Task: estimate the SOGGA11 result for Ag₂In intermetallic in C2/c, no. 15.
Answer: density of states within about 0.2 eV of the Fermi level 0.320 states/eV per atom

Task: estimate the WC result for YPt5 in F-43m.
Answer: density of states within about 0.2 eV of the Fermi level 0.898 states/eV per atom

Task: estimate the DFT-r2SCAN result for In4GaAsSb4 in Imm2 (at 1.5 GPa).
Answer: longest distance from In to its first shell of neighbours 2.793 Å and change in volume -2.941 %

Q: What does DFT-r2SCAN give for Au2SnSTe2 in P3m1 (on the lattice of In2SnSTe2)?
A: The calculated band gap is 0.00 eV.

Task: estimate the PET-OMat-S (machine-learned potential) result for Cu₅In intermetallic in C2/m, no. 12 (-3% biaxial strain in the (001) plane) (remark: without LO-TO splitting).
Answer: highest zone-center phonon frequency 234 cm⁻¹

Q: What does DFT-HSE06 give for Cd3HgSeTe3 in Amm2 (on the lattice of Pb3HgSeTe3)?
A: The calculated smallest direct gap is 0.385 eV.

Q: What does DFT-PBEsol give for CuMgPtSb in F-43m?
A: The volume is 16.7 Å³ per atom.

Q: What does DFT-PBEsol give for strontium hafnium sulfide (Sr₂HfS₄) in Pbam, no. 55 (-1% uniaxial strain along [010])?
A: The volume is 24.0 Å³ per atom.

Task: estimate the DFT-PBEsol result for Ga in R3̄m, no. 166 (at 1 GPa).
Answer: calculated band gap 0.00 eV
Measurements on Ga (Cmce) at ambient pressure find a band gap of 0 eV (a metal, no gap).

Task: estimate the rSCAN result for GaCdSbSe in R3m, no. 160 (-3% biaxial strain in the (0001) plane).
Answer: calculated smallest direct gap 0.447 eV

Q: What does r²SCAN0+SOC give for In4AlGaP2Sb4 in P1?
A: The calculated band gap is 1.62 eV.

Task: estimate the DFT-r2SCAN result for tantalum hafnium molybdenum phosphide (TaHfMo₂P₄) in Amm2, no. 38 (on the lattice of TaNbMo2P4).
Answer: mean distance to the nearest neighbour 2.461 Å and mean distance from the Hf site to its 6 nearest neighbours 2.550 Å

Task: estimate the PET-OMat-S (machine-learned potential) result for Co₄Ni₂Al₃In₃ intermetallic in I4/mmm, no. 139.
Answer: transverse speed of sound in a polycrystal 2.103 km/s and elastic Debye temperature 296.1 K

Task: estimate the DFT-PBEsol result for stannite CoCu₂SiS₄ (remark: not the ground state).
Answer: net magnetic moment 0.36 μB per atom

Q: What does r²SCAN+D3(BJ) give for barium yttrium oxide (BaY₂O₄) in Fd3̄m, no. 227?
A: The static dielectric constant is 14.4.

Task: estimate the DFT-r2SCAN result for copper cadmium gallium selenide (CuCdGaSe₃) in Cm, no. 8.
Answer: volume 24.0 Å³ per atom

Task: estimate the SevenNet-0 (machine-learned potential) result for Li₂Cs₂SeTe in P4mm, no. 99.
Answer: shear modulus (Hill average) 9.76 GPa, Young's modulus (Hill average) 24.53 GPa, elastic constant C11 32.75 GPa, elastic constant C12 11.82 GPa, elastic constant C13 11.75 GPa and elastic constant C33 19.69 GPa

Task: estimate the DFT (LDA) result for V₅Al intermetallic in Cmmm, no. 65.
Answer: volume 12.9 Å³ per atom

Q: What does DFT-HSE06 give for cesium thallium vanadium selenide (Cs₂TlVSe₄) in I4̄2m, no. 121 (-2.25% uniaxial strain along [110]) (remark: without LO-TO splitting)?
A: The highest zone-center phonon frequency is 387 cm⁻¹.

Q: What does DFT-r2SCAN give for SrCaZnGa intermetallic in Amm2, no. 38?
A: The density of states within about 0.2 eV of the Fermi level is 0.700 states/eV per atom, the mean Fermi velocity is 3.945 10⁵ m/s, the Drude plasma energy (mean over directions) is 3.378 eV and the resistivity times mean free path, ρλ (mean over directions) is 20.02 10⁻¹⁶ Ω m².

Q: What does HSE06+D3 give for rhodium aluminum bromide (RhAlBr₆) in C2, no. 5 (remark: without LO-TO splitting)?
A: The highest zone-center phonon frequency is 317 cm⁻¹.

Q: What does BEEF-vdW give for Ag5InSb in P4/mmm?
A: The volume is 21.9 Å³ per atom.

Task: estimate the DFT-r2SCAN result for cesium potassium indium oxide (CsKIn₂O₂) in Cm, no. 8.
Answer: static dielectric constant 10.6

Task: estimate the HSEsol result for cesium iodide (CsI₂) in C2/m, no. 12 (+6.75% shear strain between [010] and [100]).
Answer: lowest optical phonon at the zone centre (negative if imaginary) 11.26 cm⁻¹

Q: What does DFT-PBEsol give for Cd5ZnS5Te in Cm?
A: The calculated band gap is 0.00 eV.

Task: estimate the TASK result for cadmium aluminum oxide (CdAl₂O₄) in P4̄2m, no. 111.
Answer: calculated band gap 4.33 eV

Q: What does r²SCAN+rVV10 give for SbPO₂F₆ in P1̄, no. 2?
A: The formation energy is -2.51 eV per atom.

Task: estimate the DFT-HSE06 result for Sc₂SeTe in R3m, no. 160.
Answer: calculated band gap 0.00 eV

Q: What does DFT-PBEsol give for scandium indium nitride (Sc₅In₃N₈) in Immm, no. 71?
A: The mean electron effective mass is 0.36 electron masses.

Q: What does DFT-HSE06 give for Fe₂Co intermetallic in I4/mmm, no. 139 (at 8 GPa)?
A: The lowest optical phonon at the zone centre (negative if imaginary) is 266.4 cm⁻¹.

Task: estimate the rev-vdW-DF2 result for 2H-WS₂ in P6₃/mmc, no. 194 (+3.38% shear strain between [11-20] and [0001]) (remark: without LO-TO splitting).
Answer: highest zone-center phonon frequency 433 cm⁻¹
As measured, WS2 (P63/mmc) has a highest zone-centre phonon of 438 cm⁻¹ (at 300 K, by infrared reflectance, on a pressed pellet).

Q: What does AM05 give for Pd₆Au₂Zn₃Cd intermetallic in I4mm, no. 107 (remark: doubtful: it includes the strain energy of another functional's geometry)?
A: The formation energy is -0.40 eV per atom.